First-principles data

* MnFe2Al (I4/mmm): PBEsol G_VRH 148.7 GPa, Young's modulus (Voigt–Reuss–Hill average) 366.1 GPa, maximum spin magnetic moment on a single atom 2.080 μ_B, isotropic Poisson ratio (VRH) 0.231, polycrystalline longitudinal sound velocity 7.613 km/s, polycrystalline transverse sound velocity 4.501 km/s
* ZrSSe (P3m1), uniaxial strain ∥ [11-20]: +2.4%: r²SCAN theoretical bandgap 0.72 eV [experimental value: ZrSSe (P-3m1): band gap 1.46 eV (single crystal, n-type, approximate)]
* NiB (Cmcm): PET-MAD-S 1.6 (machine-learned potential) average volume per atom 7.9 Å³/atom [experimental value: volume 8.02 Å³/atom (diffraction)]
* WSeTe, sheet: LDA (remark: doubtful) electron affinity 3.40 eV
* Sn3SSe2 (P-3m1): LDA (remark: without LO-TO splitting) top zone-centre optical mode 202 cm⁻¹
* ordered In0.5Ga0.5Te (P4/mmm): MACE-MPA-0 (machine-learned potential) bulk modulus K 44 GPa
* cubic double perovskite Ba2YNbO6, biaxially strained by +0.75% in the (110) plane: SevenNet-0 (machine-learned potential) average volume per atom 15.9 Å³/atom [experimental value: unstrained Ba2YNbO6 (Fm-3m): volume 14.99 Å³/atom (diffraction)]
* GeSi3 (P2/m), -2.4% biaxial strain in the (100) plane: r²SCAN average volume per atom 19.9 Å³/atom
* alpha-NaVO3 (C2/c), +2% biaxial strain in the (001) plane: revPBE theoretical bandgap 3.19 eV [experimental value: unstrained NaVO3 (C2/c): band gap 3.1 eV (powder, 295 K, diffuse reflectance)]
* SnSi5 (I-4m2): LDA softest optical mode frequency at q = 0 (negative if unstable) 88.88 cm⁻¹
* ZrNb3O8 (Pm), keeping the ZrTi3O8 lattice: rSCAN near-Fermi-level density of states (DOS, window half-width ≈ 0.4 eV) 0.319 states/eV per atom
* Pb2RuSnO6 (C2/m): MACE-MPA-0 (machine-learned potential) G_VRH 49.38 GPa, Young's modulus (Voigt–Reuss–Hill average) 132.1 GPa, isotropic Poisson ratio (VRH) 0.338, polycrystalline longitudinal sound velocity 4.721 km/s, polycrystalline transverse sound velocity 2.336 km/s, Debye temperature from elastic constants 328.7 K
* zinc blende GaP: RPBE G_VRH 49.71 GPa, Young's modulus (Voigt–Reuss–Hill average) 120.8 GPa, elastic stiffness coefficient c11 118.3 GPa, elastic stiffness coefficient c12 46.89 GPa, elastic stiffness coefficient c44 62.06 GPa [experimental value: shear modulus 58 GPa (zincblende, isotropic polycrystal average), Young's modulus 140 GPa, C11 140 GPa, C12 62.53 GPa (single crystal, 300 K), C44 70.33 GPa (single crystal, 300 K)]
* ordered EuHg0.5Cd0.5 (Fm-3m): PBEsol (remark: doubtful) near-Fermi-level density of states (DOS, window half-width ≈ 0.2 eV) 1.103 states/eV per atom, spin polarization near EF 50.80 %
* HfZrCN (P4/mmm), pressure: 1.5 GPa: PBE average volume per atom 12.3 Å³/atom
* ordered W0.5Mo0.5O3 (P4/nmm), pressure: 5 GPa: PBE (remark: doubtful: the gap is so narrow that the bands may be inverted) conduction-band effective mass 0.23 m_0
* ordered Pb4CdS2.5Te2.5 (Cm), uniaxial strain ∥ [100]: +1%: SevenNet-0 (machine-learned potential) average volume per atom 30.9 Å³/atom
* CaSn2ZnO4 (P4mm): PBE+D3(BJ) average volume per atom 15.1 Å³/atom
* FeCo2NiB4 (Pm), +1% biaxial strain in the (010) plane: LDA theoretical bandgap 0.00 eV
* marcasite-type RuTe2 (Pnnm), +3.6% uniaxial strain along [100]: TPSS (remark: doubtful: the gap is so narrow that the bands may be crossed or inverted) theoretical lowest direct bandgap 0.916 eV
* W2Mo2S7Se (Pm), -1% biaxial strain in the (001) plane: PBE+D3(BJ) unit-cell parameter a 5.435 Å, b-axis length 3.138 Å, c lattice constant 12.33 Å, theoretical density 6.890 g cm⁻³, ⟨dNN⟩ 2.406 Å, shortest Se nearest-neighbour distance 2.513 Å
* Pt3CoGeSi3 (Pm), biaxially strained by -1% in the (001) plane: PET-OMat-S (machine-learned potential) average volume per atom 14.6 Å³/atom
* In3Ag5O4 (C2/m): PBE theoretical density 6.439 g cm⁻³, ⟨dNN⟩ 2.139 Å, unit-cell parameter a 11.71 Å, b-axis length 7.577 Å, c lattice constant 6.421 Å, conventional unit cell angle β 120.9 °
* Bi2O2Se (I4/mmm), uniaxial strain ∥ [001]: -4.5%: PBEsol (remark: without LO-TO splitting) top zone-centre optical mode 430 cm⁻¹
* ScBi2AlO6 (P-6m2): PBE conduction-band effective mass 0.30 m_0
* K2Zn3N2Te (P6/mmm): MACE-MPA-0 (machine-learned potential) E_form -0.20 eV atom⁻¹
* ordered Ta0.5Nb0.5N (Pmm2), biaxially strained by +3% in the (001) plane: PBE average volume per atom 11.4 Å³/atom
* Ni7Au (Fm-3m): revPBE (remark: doubtful) net magnetization 0.51 μ_B/atom
* Hg2AsF (P-6m2), -0.75% biaxial strain in the (0001) plane: PET-OMat-S (machine-learned potential) ΔE vs. the undeformed cell 0.870 meV per atom, average in-plane stress (tensile positive) -0.805 GPa
* GeCSi2O8 (C2): PBE theoretical bandgap 4.34 eV
* Ag3Cl2Br (I4/mmm): PET-OMAD-S (machine-learned potential) softest optical mode frequency at q = 0 (negative if unstable) 20.94 cm⁻¹
* CuZnH3 (Pm-3m): PBE average volume per atom 8.8 Å³/atom